Computed values

| crystal | space group | measured | method | volume [Å³ per atom] |
|---|---|---|---|---|
| Zn2Si2P3Sb | C2 | - | optPBE-vdW | 21.6 |
| Hf4Bi5Sb3 | Fmm2, no. 42 | - | hybrid DFT (HSE06) | 25.7 |
| TaRu3Si2 | P4/mmm, no. 123 | - | MACE-MPA-0 (machine-learned potential) | 13.8 |
| YLuSc2In2O | Cmcm, no. 63 | - | SevenNet-0 (machine-learned potential) | 22.6 |
| indium vanadate-V | - | InVO4 (Cmcm): volume 13.53 Å³/atom (diffraction) | hybrid DFT (HSE06) | 10.9 |
| ZrTiCo2Ni2Zn2 | P-4m2, no. 115 | - | SevenNet-0 (machine-learned potential) | 13.3 |
| PrLiIn5 | P4/mmm, no. 123 | - | MACE-MPA-0 (machine-learned potential) | 25.1 |
| RuNi4Al5 | C2/m, no. 12 | - | r²SCAN+rVV10 | 12.0 |